At the B3LYP level, ScBS2O in Cc shows a computed energy band gap of 3.6 eV. At the GW (G₀W₀@PBE) level, YGaAl2O6 in R3 shows a computed energy band gap of 6.1 eV. At the DFT-LDA level, a (110) slab of ScS (scandium monosulfide) (about 9 Å thick) shows a computed energy band gap of 0.0 eV. At the PBE+D3 level, ordered Si0.75Ge0.25O2 in Immm shows a computed energy band gap of 4.1 eV. According to DFT (PBE), the (100) surface of In2AlSb3 in I-4m2 (6.9 Å film) has a computed energy band gap of 0.2 eV. At the DFT (PBEsol) level, Sn2GeSi3N8 in Pm shows a computed energy band gap of 1.9 eV. At the DFT (PBE) level, an ultrathin sheet of Sn4S5TeSe2 shows a computed energy band gap of 0.0 eV. According to DFT (PBEsol), a (010) film of CoFe (about 10 Å thick ({110} on the underlying cubic axes), with W for the outermost Fe) has a computed energy band gap of 0.0 eV. At the DFT-LDA level, a Cd3ZnS2Se2(010) slab in Cm (8.3 Å film) shows a computed energy band gap of 1.9 eV. When bulk AlP (phase not stated) is measured, the band gap is 2.5 eV (indirect, at low temperature). At the WC level, the (11-20) surface of wurtzite AlP in P63mc (11.6 Å film) shows a computed energy band gap of 1.7 eV. Experiment gives MoS1.5Se0.5 (alloy, P63/mmc) an optical gap of 1.79 eV (1 layer, photoluminescence). At the LDA (VWN) level, an ultrathin sheet of ordered MoS1.5Se0.5 in C2/m (3 layers) shows a computed energy band gap of 0.9 eV. According to r²SCAN+rVV10, InGaSSe in R3m has a computed energy band gap of 0.9 eV. According to r²SCAN+D3(BJ)-ATM, an ultrathin sheet of Ti4N4Cl3Br in Fmm2 (2 layers) has a computed energy band gap of 0.7 eV. At the DFT (PBEsol) level, W5Mo2 in Fmmm shows a computed energy band gap of 0.0 eV. At the vdW-DF2 level, a TiGeSi(001) slab in C2/c (10.8 Å film) shows a computed energy band gap of 0.0 eV. At the optB88-vdW level, a FeNi4(100) slab in C2/m (10.8 Å film) shows a computed energy band gap of 0.0 eV. At the HSE06 hybrid DFT level, ordered W0.5Mo0.5Te2 in P-6m2 shows a computed energy band gap of 1.1 eV. At the PBE+D3(BJ) level, an InGa4As4Sb(11-20) slab in R3m (4.1 Å film) shows a computed energy band gap of 1.4 eV. At the GLLB-SC level, Tl3As5O9 in P31m shows a computed energy band gap of 4.8 eV. In experiments on bulk La2O3 (P-3m1), the band gap is 6.0 eV (indirect, approximate). According to HSE06@PBE, a hexagonal lanthanum oxide(11-20) slab in P-3m1 (3.9 Å film) has a computed energy band gap of 4.1 eV. According to HSE06@PBE, GeSiN2O in Cm has a computed energy band gap of 4.9 eV. In the lab, bulk AlH3 (R-3c) shows an optical gap of 3.72 eV (powder, UV-vis diffuse reflectance absorption edge). According to HSE06@PBE, an α-aluminum hydride(11-20) slab (11.2 Å film) (remark: doubtful: the step to a band edge, which was taken from another method's bands, may not hold here) has a computed energy band gap of 2.8 eV. Experimentally, bulk MgSiO3 (enstatite, Pbca) has a band gap of 8.8 eV (300 K, normal-incidence specular reflectance). At the DFT-LDA level, the (001) surface of high-temperature clinoenstatite (MgSiO3) in C2/c (7.4 Å film) shows a computed energy band gap of 3.0 eV. According to MS2, a NbRu2Al(110) slab in P4/mmm (8.7 Å film) has a computed energy band gap of 0.0 eV.